| formula | symmetry | case | theory | remark | result | observed |
|---|---|---|---|---|---|---|
| Nb3VN4 (11-20) surface | No. 187 | film thickness 4.4 Å | GGA-PBE | - | workfunction 3.79 eV | - |
| NbTi3O8 | No. 65 | vanadium incorporated on the Ti sublattice (site 1 of 2), 1 of 6 replaced | GGA-PBEsol | - | unit-cell edge length a 6.548 Å; b 6.586 Å; unit-cell edge length c 5.917 Å; average of the 6 shortest interatomic distances from the doping site 1.974 Å; volume change per atom -0.543 % | - |
| SnSiC2 | No. 186 | V_Si⁰, supercell size: 32 atoms, reference: pure elements | DFT-LDA | doubtful: it includes the strain energy of another functional's geometry | defect formation energy 6.06 eV | - |
| ferroelectric orthorhombic ZrO2 (100) surface | - | film thickness 10.6 Å | r²SCAN | doubtful: it includes the strain energy of another functional's geometry | E_surf 1.49 J/m^2 | ZrO2 (amorphous): mean surface energy 0.7 J/m² (surface enthalpy, derived from calorimetric data) |
| ZrTe2 | No. 164 | 2D slab, 4 layers thick | DFT-LDA | - | D(E) averaged from about 0.2 eV below to about 0.2 eV above EF 0.332 states/eV per atom | - |
| WMoTe4 | No. 11 | - | optB88-vdW | - | D(E) averaged from about 0.4 eV below to about 0.4 eV above EF 0.316 states/eV per atom | - |
| β-SbO2 (001) surface | - | film thickness 9.1 Å | r²SCAN | doubtful: it includes the strain energy of another functional's geometry | E_surf 1.45 J/m^2 | - |
| ZrS2 (010) surface | No. 14 | film thickness 9.5 Å | PBE0@PBE | - | ionisation energy 4.97 eV | ZrS2 (P-3m1): ionisation energy 6.9 eV (single crystal, (001) face, photoemission threshold) |
| Pb5S4Se | No. 166 | - | GGA-PBEsol | - | lowest Γ-point phonon frequency excluding acoustic modes (imaginary reported as negative) 33.45 cm⁻¹ | - |
| AlBN2 | - | 2D slab | optB88-vdW | - | E_vac − E_CBM 1.91 eV | - |
| CdTe | - | (10-10)-oriented slab, ~12 Å thick, outermost Te replaced by S | GGA-PBEsol | - | E_vac − E_CBM 4.72 eV | - |
| Pb2SnSeTe2 (10-10) surface | No. 164 | film thickness 11.8 Å | GGA-PBE | - | E_vac − E_CBM 4.02 eV | - |
| wurtzite SiGe | - | - | rSCAN | - | theoretical E_gap 0.61 eV | Si0.5Ge0.5 (alloy, amorphous): optical gap 1.45 eV (film, hydrogenated a-Si,Ge:H, about 50 at.% Ge, glow discharge, Tauc plot) |
| TiNbCu2 (110) surface | No. 99 | film thickness 8.8 Å | GGA-PBEsol | - | E_surf 2.16 J/m^2 | - |
| BiSbTe3 | No. 10 | 2D slab, 1-layer slab | r2SCAN+D3(BJ) | - | theoretical E_gap 1.09 eV | - |
| HfZr2Se6 | No. 164 | Nb_Zr, with 12.5% niobium | DFT-LDA | - | theoretical energy gap between occupied and unoccupied states 0.000 eV | - |
| Zr3WRu2Si3 (010) surface | No. 38 | film thickness 11.8 Å | r²SCAN | - | workfunction 3.97 eV | - |
| MoCoSi | No. 216 | Al_Si, with 12.5% aluminum | GGA-PBE | - | unit-cell edge length a 5.556 Å; average of the 4 shortest interatomic distances from the doping site 2.468 Å; volume change per atom 0.556 % | - |
| cubic BaZrO3 | - | vanadium incorporated on the Zr sublattice, 1 of 8 replaced | GGA-PBEsol | - | net μ_spin per cell 1.002 μ_B | - |
| TiS2 | No. 194 | 2D slab, 1-layer slab | rev-vdW-DF2 | - | mean distance to the closest neighbouring atom 2.441 Å; vertical distance between the top and bottom atoms 3.018 Å; unit-cell edge length a 3.323 Å | - |
| VPtSe2Te2 | Cm | - | PBE+D3(BJ) | - | mean atomic volume 21.8 Å^3/atom | - |
| NaS2 | No. 122 | V_S⁰ (2-fold site), cell size N_atoms = 24 | GGA-PBE | - | average outward relaxation of the first-neighbor shell around the defect -0.932 Å; largest atomic shift in the host crystal 1.531 Å | - |
| CoPd | No. 187 | - | r²SCAN | - | magnetization M 1.16 μ_B/atom | CoPd (Fm-3m): saturation moment per atom 1.16 μB (extrapolated to 0 K and infinite field, magnetic induction) |
| Hf6FeSb2 | No. 189 | - | GGA-PBE | - | E_form -0.44 eV per atom | - |